PBE gives a monoclinic titanium orthosilicate(100) slab (C2/m, no. 12) (13.3-Å-thick slab) (remark: doubtful: it includes the strain energy of another functional's geometry) a surface energy of 0.81 J/m².

PBE+D3(BJ) predicts that Au substituting for Pb in La2PbS4 (I-42d) (1 in 4) (remark: doubtful: it includes the strain energy of another functional's geometry) has a substitution energy of 2.64 eV.

PBE gives Ir4PdPtNi2Si8 (Cm) a theoretical band gap of 0.00 eV.

PBEsol predicts that orthorhombic AlGa2P3 (Imm2, no. 44) has a lattice constant a of 3.855 Å, a lattice constant b of 11.56 Å and a lattice constant c of 5.448 Å.

PBEsol gives rhombohedral Sn2S3Te (R-3m, no. 166) a lattice constant a of 7.725 Å and a lattice constant c of 17.76 Å.

SevenNet-0 (machine-learned potential) predicts that an orthorhombic Hf3O8(010) slab (Cmmm, no. 65) (16.8-Å-thick slab) has a surface energy of 0.82 J/m².

r2SCAN gives monoclinic Cu2NiPt (C2/m, no. 12) (remark: doubtful: it includes the strain energy of another functional's geometry) a formation energy of -0.09 eV per atom.

r2SCAN gives a RuB2-type osmium diboride(100) slab (4.3-Å-thick slab) a density of states within about 0.2 eV of the Fermi level of 0.380 states/eV per atom.

HSE06@PBE gives a sheet of CdCl2 (R-3m) (4 layers) an ionization potential of 8.91 eV.

PBEsol predicts that a monoclinic Al4GeO8(001) slab (C2/m, no. 12) (7.6-Å-thick slab) has an electron affinity of 4.80 eV.

r2SCAN gives an orthorhombic Al2GaAs3(100) slab (Imm2, no. 44) (12.1-Å-thick slab) a surface energy of 0.82 J/m².

PBE predicts that the (010) surface of ZrP2 (Pnma) (5.2 Å film) (remark: doubtful: it includes the strain energy of another functional's geometry) has a surface energy of 1.28 J/m².

PBE0 predicts that hexagonal trilithium bismuthide (P63/mmc, no. 194) has a theoretical widest gap near the Fermi level of 1.417 eV and a theoretical gap between filled and empty levels of 1.417 eV. Experiment gives Li3Bi (Fm-3m) a band gap of 0.7 eV (thermal gap).

LDA gives a neutral Li-on-In antisite in LiIn (Pm-3m) (32-atom cell) a density of states within about 0.4 eV of the Fermi level of 0.293 states/eV per atom.

r2SCAN gives zircon-type lutetium orthoarsenate a volume of 12.6 Å³ per atom. In the lab, LuAsO4 (I41/amd) shows a volume of 12.53 Å³/atom (diffraction).

PBE gives a C54 titanium disilicide(010) slab (10.3-Å-thick slab) a mean distance to the nearest neighbour of 2.524 Å, a distance between the film's outermost nuclei of 9.347 Å and a shortest distance between two atoms of 2.498 Å.

PBEsol+D3(BJ) predicts that an atomically thin sheet of rhombohedral InSbSe3 (R3m, no. 160) (1 monolayer) (remark: doubtful) has an electron affinity of 5.03 eV.

LDA predicts that orthorhombic Mo2W (Cmcm, no. 63) has a density of states within about 0.2 eV of the Fermi level of 0.559 states/eV per atom.

RPBE gives Al3InN4 (P3m1) a volume of 12.1 Å³ per atom.

PBE predicts that a rhombohedral HgBaO2(11-20) slab (R-3m, no. 166) (4.2-Å-thick slab) has an electron affinity of 2.06 eV.

PET-OMAD-S (machine-learned potential) gives wurtzite AlAs (P63mc) a highest zone-centre vibration of the computed cell of 355.1 cm⁻¹.

LDA gives a sheet of PdTaNbSe6 (Cm) (1 layer) a work function of 5.51 eV.

LDA predicts that a neutral O interstitial in Au7Cu (C2/m) (24-atom cell, Au-rich) (remark: doubtful: it includes the strain energy of another functional's geometry) has a formation energy of -0.70 eV.

Stillinger-Weber (force field) gives trigonal HgCd2Se2S (P3m1, no. 156) an elastic constant C44 of 25.77 GPa, a highest zone-centre vibration of the computed cell of 360.0 cm⁻¹, an energy of mixing from Cd2HgS3 and Cd2HgSe3 in the P3m1 structure of 9.414 meV/atom, a Poisson's ratio (Hill average) of 0.278, a longitudinal speed of sound in a polycrystal of 3.847 km/s and a transverse speed of sound in a polycrystal of 2.133 km/s.